When a sheet of Zn2NCl (space group R3m) (3 layers) is calculated with optB88-vdW (remark: doubtful), the work function Φ is 3.6 eV.

When the (010) surface of TiNbMo2 (space group Imm2) (8.8 Å film) is calculated with PBE, the DOS near E_F (about ±0.2 eV) is 1.092 states/eV per atom.

When the neutral point defect Si_Mg (site 2 of 2) in SnMg₂SiO₆ (space group #146) (40 atoms per supercell, pure elements as reference) is calculated with rSCAN (remark: doubtful: it includes the strain energy of another functional's geometry), the formation energy is 5.3 eV.

When the (010) surface of InSn (space group C2/m) (10.2 Å film) is calculated with PBEsol, the calculated energy gap is 0.0 eV. Measurements on bulk InSn (phase not stated) find a band gap of 0 eV (a metal, no gap).

We ran LDA on Al₂In₈P₆Sb₃As (space group #6) and found that its formation energy per atom is -0.2 eV atom⁻¹.

When quartz-type beryllium difluoride (space group #152) is calculated with PBE, the calculated widest band gap in the vicinity of the Fermi level is 8.269 eV and the calculated HOMO-LUMO gap is 8.269 eV.

When the α-cobalt metal(101̄0) surface (6.5 Å thick) is calculated with PBE, the average nearest-neighbor distance is 2.431 angstrom, the film thickness (nucleus to nucleus) is 4.864 angstrom and the minimum atomic pair distance r_min is 2.424 angstrom.

We ran SevenNet-0 (machine-learned potential) on AlGaAsSb (space group #160) and found that its lowest optical phonon frequency at Γ (imaginary shown as negative) is 60.42 cm^-1.

When aluminum indium gallium arsenide (Al₅In₃Ga₂As₁₀) (space group #6) is calculated with HSE06 (remark: doubtful: it includes the strain energy of another functional's geometry), the In₄GaAs₅–Al₄GaAs₅ mixing energy (Cm endmembers as reference) is 5.787 meV per atom.

We ran SevenNet-0 (machine-learned potential) on a neutral Hf vacancy (site 2 of 4) in Hf4ZrN5 (space group Cm) (30-atom cell, from the pure elements) and found that its formation energy is 2.2 eV.

We ran r²SCAN on Sn₂Si₃Ge₅ (space group #44) and found that its atomic volume is 24 Å3/atom.

When the neutral point defect Zr_W in ZrWS₃Se (space group #156) (24 atoms per supercell, pure elements as reference) is calculated with PET-OMAD-S (machine-learned potential) (remark: doubtful: it includes the strain energy of another functional's geometry), the formation energy is -1.9 eV.

When HfTaSe4 (space group P2/m) is calculated with LDA (remark: doubtful: it includes the strain energy of another functional's geometry), the formation energy per atom is -1.0 eV atom⁻¹.

When a free-standing 2D crystal of Ge₂SSe (space group #11) (1 layer thick) is calculated with rev-vdW-DF2, the valence band maximum below the vacuum level is 4.8 eV. Measurements on Ge2SSe (alloy, Pnma) find an ionisation energy of 5.6 eV (XPS).

When GeSiN₂O (space group #8) is calculated with PBE, the lattice parameter a is 5.673 angstrom, the b lattice parameter is 9.167 angstrom, the c is 5.034 angstrom, the crystal density is 3.672 g/cc, the average nearest-neighbor distance is 1.721 angstrom and the lattice angle β of the conventional cell is 90.52 deg.

We ran rev-vdW-DF2 on the neutral point defect Sb_S in paraelectric antimony sulfide iodide (space group #62) (supercell of 24 atoms) and found that its total magnetic moment per cell is 0.989 μ_B and its maximum spin magnetic moment on a single atom is 0.133 μ_B.

We ran r2SCAN+rVV10 on Pt₂HfSeTe₅ (space group #156) and found that its DOS near E_F (about ±0.4 eV) is 0.233 states/eV per atom.

When a free-standing 2D crystal of copper tin oxide (CuSnO₂) (space group #99) (1 layer thick) is calculated with PBE+D3 (remark: doubtful: it includes the strain energy of another functional's geometry), the formation energy per atom is -0.8 eV atom⁻¹.

When the rock-salt yttrium monobismuthide(001) surface (18.7 Å thick) is calculated with WC (remark: doubtful: it includes the strain energy of another functional's geometry), the E_surf is 0.6 J/m².

When t-hafnium dioxide (at a (001) biaxial strain of +0.75%) is calculated with PBE, the lattice parameter a is 3.616 angstrom and the c is 5.214 angstrom.

When the (100) surface plane of cobalt nickel silicide (CoNi₂Si₆) (space group #71) (3.8 Å thick) is calculated with LDA, the work function Φ is 4.8 eV.

We ran r²SCAN on Zn substituting for Ni in MnCoPdNi (space group Pmmm) (25% Zn) and found that its DOS near E_F (about ±0.4 eV) is 0.530 states/eV per atom, its spin polarization P close to the Fermi level is -44.91 %, its total magnetic moment per cell is 26.43 μ_B and its maximum spin magnetic moment on a single atom is 3.797 μ_B.

We ran rev-vdW-DF2 on the hcp osmium(101̄0) surface (7.1 Å thick) and found that its DOS near E_F (about ±0.2 eV) is 1.181 states/eV per atom.

When the ω-titanium(0001) surface (12.1 Å thick) is calculated with PET-OMat-S (machine-learned potential), the E_surf is 1.8 J/m². Measurements on Ti (phase not stated) find a mean surface energy of 1.69 J/m² (at the melting point).